First-principles data

We ran HSE06 hybrid DFT on zinc-blende silver monoiodide and found that its calculated band gap is 2.50 eV. In experiments on AgI (F-43m), the band gap is 2.91 eV (γ (zincblende), liquid-helium temperature where available). When TlI in R-3 is calculated with r2SCAN+rVV10, the calculated band gap is 2.48 eV. Measurements on TlI (Cmcm) find a band gap of 2.87 eV (single crystal, 2 K, polarised reflectance). We ran GGA-PBE on Fe₄HfY in F-43m, no. 216 and found that its calculated band gap is 0.00 eV. When ZnCdSiTe₄ in I-4, no. 82 is calculated with HSEsol, the calculated band gap is 2.25 eV. When tungsten(III) fluoride in Pm-3m, no. 221 is calculated with PBE0, the calculated band gap is 4.16 eV. When Na₂Al₂O₇B₂ in P312, no. 149 is calculated with r2SCAN+rVV10, the calculated band gap is 4.94 eV. When CuZn2GaPoTe3 in Pmn21 is calculated with HSE06 hybrid DFT, the calculated band gap is 1.39 eV. We ran GGA-PBE on NiRhF6 in R-3 and found that its calculated band gap is 0.00 eV. When KLaPdO4 in P4/nmm is calculated with r2SCAN meta-GGA, the calculated band gap is 0.00 eV. We ran r2SCAN meta-GGA on Ru₃LuC in Pm-3m, no. 221 and found that its calculated band gap is 0.00 eV. When HgC₂N₂ in I-42d, no. 122 is calculated with r2SCAN+rVV10, the calculated band gap is 4.89 eV. When RhAuK₂Cl₆ in Fm-3m, no. 225 is calculated with HSE06 hybrid DFT, the calculated band gap is 0.99 eV. When N₂S₃O₅ in Cm, no. 8 is calculated with r2SCAN+D4, the calculated band gap is 2.83 eV. We ran r2SCAN+rVV10 on BeHAsO₄·H₂O in P1, no. 1 and found that its calculated band gap is 5.04 eV. We ran DD-r2SCANH on KSiBO4 in Cm and found that its calculated band gap is 9.41 eV. We ran r2SCAN meta-GGA on CsInBr2 in Cmcm and found that its calculated band gap is 3.11 eV. We ran HSE06 hybrid DFT on CZGeSe in P-42c, no. 112 and found that its calculated band gap is 0.17 eV. Measurements on Cu2ZnGeSe4 (tetragonal) find a band gap of 1.63 eV. When Ba2SrCl6 in P-3m1 is calculated with HSE06 hybrid DFT, the calculated band gap is 6.74 eV. We ran r2SCAN+rVV10 on U3Sb2As3 in I4/mmm and found that its calculated band gap is 0.00 eV. We ran GW (G₀W₀@r2SCAN) on LaP5 in P21/m (start: r²SCAN) and found that its calculated band gap is 0.42 eV. We ran r2SCAN+D3 on yttrium oxide bromide in I4/mmm, no. 139 and found that its calculated band gap is 5.19 eV. We ran PBE0 on Pb₂BaF₆ in P-6, no. 174 and found that its calculated band gap is 6.11 eV. We ran HSE06 hybrid DFT on AlBaSiH in P-3m1, no. 164 and found that its calculated band gap is 0.48 eV. We ran HSE06 hybrid DFT on Ba₄P₂Te in R-3m, no. 166 and found that its calculated band gap is 1.92 eV.